Computed values

- Mg₂GeO₄ (Fddd, #70): DFT-PBEsol (remark: without LO-TO splitting) highest optical phonon frequency at Γ 771 cm-1 [measured: Mg2GeO4 (Fd-3m): highest zone-centre phonon = 777 cm⁻¹ (powder, Raman)]
- ZrCo₆Si₆ (P6/mmm, #191): MACE-MPA-0 (machine-learned potential) minimum optical phonon frequency ω_min at the Γ point (imaginary modes negative) -46.05 cm-1
- La4BBrCl4 (C2/m), (100) surface, 8.6 Å film: sX-LDA work function φ 3.11 eV
- CoTe (P4/nmm, #129), iron replacing cobalt (Fe(Co)), 1/16 substitution: r2SCAN+rVV10 N(E) within ~0.4 eV of E_F 0.715 states/eV per atom, degree of spin polarisation around E_F -19.69 %, net magnetic moment of the simulation cell (spin only) 30.2 Bohr magnetons, largest single-site spin moment (m_max) 3.014 Bohr magnetons
- Sc₄RhPd₂Ag (R3̄m, #166): DFT-PBEsol N(E) within ~0.2 eV of E_F 0.626 states/eV per atom, Voigt–Reuss–Hill shear modulus 42.95 GPa, modulus of elasticity (Hill average) 115.1 GPa, elastic stiffness constant C11 179.1 GPa, elastic stiffness constant C12 95.12 GPa, elastic stiffness constant C13 86.67 GPa
- RbGaSbH (P3m1, #156), bismuth replacing antimony (Bi(Sb)), 1/9 substitution: HISS calculated width of the largest electronic gap close to E_F 1.592 eV, calculated HOMO-LUMO gap 1.592 eV
- CdHgS2 (I-42d), (110) surface, 8.3 Å film: TASK ionisation energy 6.00 eV
- LaAuO (R3̄m, #166): MACE-MPA-0 (machine-learned potential) volume per atom 21.5 Å³/atom
- CaAuAl (Pnma), neutral Ca vacancy, 24-atom cell: rev-vdW-DF2 N(E) within ~0.4 eV of E_F 0.445 states/eV per atom
- ScZr₄ (C2/m, #12), neutral scandium-on-zirconium antisite defect (Sc(Zr)), periodic cell with 30 atoms: DFT (r2SCAN) avg. 1NN radial relaxation around the defect (+ outward, − inward) 0.023 angstrom, maximum host-atom displacement Δr_max 0.043 angstrom
- La₂PtPd₅ (Pbam, #55), neutral lanthanum-on-palladium antisite defect (La(Pd)) (site 3 of 3), periodic cell with 32 atoms: DFT-PBEsol N(E) within ~0.4 eV of E_F 0.237 states/eV per atom
- AlNbC2 (R-3m), (11-20) surface, 7.8 Å film: hybrid DFT (HSE06) calculated E_gap 0.00 eV
- CaIrGa₄ (Pmma, #51): optB88-vdW N(E) within ~0.4 eV of E_F 0.267 states/eV per atom
- FrRb₂Br₃ (P3̄m1, #164), (101̄0)-oriented surface, 12.8 Å thick film: DFT-PBEsol conduction band minimum below the vacuum level 1.91 eV
- La₂Rh₃AuGa₄ (P4̄m2, #115), neutral vacancy on the lanthanum sublattice (V(La)), 30-atom supercell, referenced to the pure elements: PET-OMAD-S (machine-learned potential) (remark: doubtful: it relaxed to a cell whose proportions differ from the given one's by over 8%) ΔE_f 3.44 eV
- La₂Pd₄InSi₃ (P4̄m2, #115), neutral vacancy on the lanthanum sublattice (V(La)), 30-atom supercell, referenced to the pure elements: r2SCAN+SOC (remark: doubtful: it includes the strain energy of another functional's geometry) ΔE_f 4.38 eV